Calculated properties

Compound	Space group	System	Theory	Remark	Cell volume per atom [A^3/atom]	observed
CoPtNi2Si4	Pm	-2% biaxial strain in the (010) plane	GFN1-xTB (tight binding)	doubtful: it relaxed to a cell whose proportions differ from the given one's by over 8%	13.8	-
silver chromium hafnium sulfide (AgCrHfS4)	P2/m, monoclinic	-	DFT-PBEsol	-	19.3	-
SnSi4Ge5	Cm, monoclinic	-	GFN1-xTB (tight binding)	-	23.9	-
B2 ZrRu	Pm-3m	-1.2% biaxial strain in the (001) plane	DFT-r2SCAN	-	17.0	unstrained ZrRu (Pm-3m): volume 17.16 Å³/atom (diffraction)
lithium strontium hafnium germanide (Li2SrHfGe2)	P-62m, hexagonal	-1.2% uniaxial strain along [11-20]	PET-MAD-S 1.6+D3(BJ) (machine-learned potential)	-	19.7	-
PtCuIn intermetallic	F-43m, cubic	-	DFT-r2SCAN	-	17.6	-
calcium zinc oxide (CaZnO2)	R-3m, rhombohedral	R-3m order with 38% unlike pairs	SevenNet-0 (machine-learned potential)	-	12.0	-
Pt5PdGe2Si	Amm2, orthorhombic	-	DFT-PBE	-	15.5	-
MnP-type WP	Pnma, orthorhombic	at 6 GPa	DFT-PBE	-	14.3	WP (Pnma) at ambient pressure: volume 14.39 Å³/atom (diffraction)
GeSi3O8	P2/m, monoclinic	-	PET-OMat-S (machine-learned potential)	-	8.5	-
Hg5Se4Te	I-4m2, tetragonal	-	PET-MAD-S 1.6 (machine-learned potential)	-	30.9	-
H2ZnSO5	P-1, triclinic	-	DFT-r2SCAN	-	9.7	H2ZnSO5 (C2/c): volume 9.83 Å³/atom (diffraction)
GeSi7C8	P3m1	-	DFT-PBEsol	-	10.5	-
Ga2PAs	P3m1	-	DFT-PBEsol	-	21.3	-
tetragonal BaTiO3	P4mm	-	DFT-PBE	-	13.4	volume 12.85 Å³/atom (diffraction)
alpha-LiGaO2	R-3m	+2.4% uniaxial strain along [11-20]	PBEsol+D3(BJ)	-	9.0	unstrained LiGaO2 (Pna21): volume 10.75 Å³/atom (diffraction)
hcp Hf	P63/mmc	-	DFT-PBEsol	-	21.5	volume 22.35 Å³/atom (diffraction)
LiEuSb	Pnma	-	PBE+U	-	27.0	-
NbPtS2Se2	P3m1, trigonal	-	r2SCAN+D3(BJ)	-	20.6	-
HgSbSe2	P3m1	-	DFT-PBE	-	35.2	-
hafnium oxide (HfO2)	C2/m, monoclinic	-	MACE-MPA-0 (machine-learned potential)	-	14.8	HfO2 (P21/c): volume 11.53 Å³/atom (diffraction)
Na2TaNbO6	P4/mmm	+2.4% uniaxial strain along [110]	PET-OMat-S (machine-learned potential)	-	12.9	-
GeSc2Te4	Cmme, orthorhombic	-	PET-OMat-S (machine-learned potential)	-	29.5	-
Cu2AsBr	P3m1	-1.5% uniaxial strain along [11-20]	PBE+D3(BJ)	-	20.2	-